GeIn2La3, (10-10)-oriented film, about 9 Å thick (on the ordered crystal's own axes), with Ga for the outermost In / hybrid DFT (HSE06) (remark: doubtful: this k-mesh is coarse for a metal) / E_vac − E_F: 2.73 eV
orthorhombic IrO3Sr, (100) facet, 5.6 Å film / DFT (LDA) (remark: doubtful) / E_vac − E_F: 4.42 eV; vs experiment: IrO3Sr (orthorhombic perovskite, Pnma): work function = 5.3 eV (film, XPS secondary electron cut-off)
Cu3NiSi2Sr2 in P3m1, (11-20) facet, 10.2 Å film / DFT (r2SCAN) / E_vac − E_F: 3.37 eV
Ir5ScTi4 in P4/mmm, (110) facet, 4.2 Å film / DFT-PBEsol / E_vac − E_F: 4.29 eV
C3Si2W in Imm2, (100) facet, 7.6 Å film / EV93 / E_vac − E_F: 4.23 eV
Au2TiZn2 in Cmcm, (010) facet, 8.6 Å film / HSEsol / E_vac − E_F: 4.39 eV
Al5BaZn2 in Immm, (100) facet, 8.5 Å film / GAM / E_vac − E_F: 3.56 eV
Sc3Zr in P4/mmm, (110) surface, 6.8 Å film / vdW-DF2 / E_vac − E_F: 3.50 eV
MgRh4Ge6 in I-42m, (001) surface, 9.0 Å film / DFT-PBEsol / E_vac − E_F: 4.94 eV
Zr3NbC2N2 in R-3m, (11-20) surface, 4.8 Å film / DFT (r2SCAN) / E_vac − E_F: 3.06 eV
Ge2Y3 in P4/mbm, (100) facet, 7.5 Å film / DFT (r2SCAN) / E_vac − E_F: 3.05 eV
Ca2YZn3 in P4/mmm, (110) surface, 5.0 Å film / DFT-PBEsol / E_vac − E_F: 3.10 eV